First-principles data

| compound | symmetry | case | method | remark | result | experimental value |
|---|---|---|---|---|---|---|
| MnPt2Co | I4/mmm | - | r²SCAN | not the ground state | density of states within about 0.2 eV of the Fermi level 0.587 states/eV per atom; mean Fermi velocity 4.593 10⁵ m/s; spin polarisation near the Fermi level -26.13 %; largest spin moment on one atom 3.799 μB | - |
| tetragonal zinc aluminum oxide (Zn2AlO4) | I4/mmm | - | r2SCAN-L | doubtful: it includes the strain energy of another functional's geometry | formation energy -1.6 eV per atom | - |
| tetragonal AgIn3As2Te2 | P-4m2 | - | PET-OMat-S (machine-learned potential) | - | volume 32 Å³ per atom | - |
| tetragonal iridium germanide (Ir8Ge) | I4/mmm | +2% equibiaxial strain in (110) | PET-OMat-S (machine-learned potential) | - | energy relative to the unstrained cell 9.113 meV/atom; mean in-plane stress, positive in tension 5.001 GPa | - |
| tetragonal W-Ni-Al compound WNi5Al4 | P4/mmm | -1.5% equibiaxial strain in (001) | r²SCAN | - | volume 12 Å³ per atom | - |
| Co2FeSi | Fm-3m | - | HSE | - | volume 11 Å³ per atom | - |
| rhombohedral barium copper phosphide (BaCu4P2) | R-3m | - | HSE | - | computed band gap 0.0 eV | - |
| rock-salt tantalum nitride | - | - | GGA-PBEsol | - | bulk modulus 359 GPa | TaN (phase not stated): bulk modulus = 288 GPa |
| orthorhombic barium zinc silicide (BaZn2Si) | Cmcm | - | r²SCAN | - | transverse speed of sound in a polycrystal 2.400 km/s; elastic Debye temperature 279.1 K | - |
| trigonal LaPtSbO6 | P-31m | - | GGA-PBEsol | - | formation energy -1.8 eV per atom | - |
| orthorhombic W-Co-Ir compound W2CoIr | Pmma | - | PET-MAD-S 1.6 (machine-learned potential) | - | volume 14 Å³ per atom | - |
| rhombohedral ordered ZnS0.5Te0.5 | R3m | - | GGA-PBEsol | - | volume 23 Å³ per atom | - |
| triclinic InGa3Al2As2Sb4 | P1 | P1 ordered phase, 36% dissimilar pairs | PET-MAD-S 1.6 (machine-learned potential) | - | volume 28 Å³ per atom | - |
| YScO4 | Cm | -1% biaxial strain in the (001) plane | DD-r2SCANH | - | computed smallest direct gap 6.419 eV | - |
| CuAu-I-type PtMn | - | - | PET-OMat-S (machine-learned potential) | doubtful: it relaxed to a cell whose proportions differ from the given one's by over 8% | volume 15 Å³ per atom | volume = 14.66 Å³/atom (diffraction) |
| tetragonal copper selenide (Cu4Se3) | I41/amd | - | MACE-MPA-0 (machine-learned potential) | - | formation energy 0.0 eV per atom | - |
| tetragonal ordered SrRhGe0.5Si0.5 | P4mm | -3% equibiaxial strain in (001) | r²SCAN | - | volume 25 Å³ per atom | - |
| rhombohedral ordered Zr0.75Ti0.25S2 | R-3m | at 2 GPa | r2SCAN+D3(BJ) | - | computed smallest direct gap 0.497 eV | - |
| hexagonal boron nitride | - | - | HSE | - | computed band gap 4.8 eV | band gap = 6.4 eV (hexagonal, approximate) |
| tetragonal calcium titanium oxide (Ca4Ti3O10) | I4/mmm | - | mBEEF | - | hole mass (harmonic mean over directions) 1.411 m_e | - |
| hexagonal scandium tin carbide (Sc3SnC2) | P63/mmc | - | SevenNet-l3i5 (machine-learned potential) | - | bulk modulus 94 GPa | - |
| Hg2Cd4S3Se3 | P3m1 | - | r2SCANh | - | computed smallest direct gap 0.958 eV | - |
| BaSrCaLaTe4 | P2/m | - | GGA-PBEsol | - | elastic Debye temperature 207.5 K | - |
| orthorhombic YSiNO2 | Imma | - | PBE0 | - | computed band gap 4.5 eV | - |
| orthorhombic Co-Cu-Fe-Ni compound Co6Cu2FeNi | Amm2 | at the lattice parameters of Co6Pd2FeNi | GAM | - | magnetic moment 1.4 μB per atom | - |
| Rb2AgLaCl6 | Fm-3m | - | HSE06@PBE | - | computed smallest direct gap 5.575 eV | - |
| cubic TeSe | Fm-3m | - | PET-OMAD-S (machine-learned potential) | - | shear modulus (Hill average) 17.30 GPa; Young's modulus (Hill average) 47.19 GPa; energy relative to the P1 structure 29.21 meV/atom; Poisson's ratio (Hill average) 0.364 | - |
| trigonal lanthanum aluminum lead germanide (La2Al2Pb3Ge) | P3m1 | ε_[11-20] = -0.8%, uniaxial | HSE | - | volume 28 Å³ per atom | - |
| tetragonal ordered MnGe0.5Sn0.5 | P4/mmm | at the lattice parameters of Mn2GeAl | HSE | - | magnetic moment 1.3 μB per atom | - |
| monoclinic ordered BaCaZnAs0.5P0.5Bi | Cm | at 4.5 GPa | HSE | - | computed band gap 0.6 eV | - |
| Sr2PtCu | P63/mmc | -1.5% biaxial strain in the (0001) plane | r²SCAN | - | lattice constant a 4.298 Å; lattice constant c 15.73 Å; density 5.727 g/cm³; mean distance to the nearest neighbour 2.825 Å; shortest distance from Pt to its first shell of neighbours 2.481 Å; longest distance from Pt to its first shell of neighbours 2.481 Å | - |
| AuCu2GaS4 | I-42m | - | r²SCAN | - | volume 19 Å³ per atom | - |